First-principles data

Compound & Symmetry & lab value & Theory & Volume per atom [A^3/atom] \\
\hline
VRh3Ga2 & P4/mmm & - & r²SCAN & 13.6 \\
Ra2MgTeO6 & Fm-3m & - & r²SCAN & 14.2 \\
V6RhGa & Pm-3 & - & r²SCAN & 13.4 \\
Yb7Al5Ge8 & C2/m & - & r²SCAN & 21.1 \\
LiTbO2 & Pnma & - & r²SCAN & 12.6 \\
SrMgPt & P-62m & - & r²SCAN & 24.0 \\
K2Zn3AlF12 & R-3m & - & r²SCAN & 14.4 \\
YZrIr2Ga4 & Amm2 & - & r²SCAN & 17.4 \\
Fe2Co & P2_1/m & - & r²SCAN & 11.4 \\
Mn3Pd2Au & P4/mmm & - & r²SCAN & 15.3 \\
CeInSiS4 & P-1 & - & r²SCAN+rVV10 & 24.8 \\
Mg2Pd4Ga3 & C2/m & - & r²SCAN & 15.6 \\
Ta2NbO6 & P4_2/mnm & - & r²SCAN & 11.8 \\
Y3ZnC & Pnma & - & r²SCAN & 22.7 \\
K2NaTlCl6 & P2_1/c & - & r²SCAN+rVV10 & 26.9 \\
Cu6TiNbS8 & P-4m2 & - & r²SCAN & 20.5 \\
La3NbPd12 & P4/mmm & - & r²SCAN & 17.7 \\
Ba8P5Se & I-4 & - & r²SCAN+rVV10 & 33.1 \\
Cs2Zn2CrTe4 & C2/m & - & r²SCAN+rVV10 & 33.2 \\
La4C2Se & R-3m & - & r²SCAN+rVV10 & 26.5 \\
ThFeH6 & R-3m & - & r²SCAN & 7.8 \\
Sr3LaMg4 & P4/mmm & - & r²SCAN & 35.5 \\
C8H20NiO8 & P-1 & volume 8.35 Å³/atom (293 K, diffraction) & r²SCAN+rVV10 & 7.8 \\
NbVFe & Amm2 & - & r²SCAN & 14.3 \\
Sr3Pt3Bi4 & I-43d & - & r²SCAN+rVV10 & 27.3 \\
KPd2F5 & Pnma & - & r²SCAN & 15.2 \\
Zr2NiGa2 & C2/m & - & r²SCAN & 17.2 \\
LiTlIrF6 & C2/c & - & r²SCAN & 16.3 \\
Y2PdGa6 & Fm-3m & - & r²SCAN & 18.6 \\
Rb2PdHBr6 & C2/m & - & r²SCAN+rVV10 & 28.1 \\
PmPdSbO6 & P-31c & - & r²SCAN & 13.3 \\
Zr5CoSn3 & P6_3/mcm & - & r²SCAN & 21.1 \\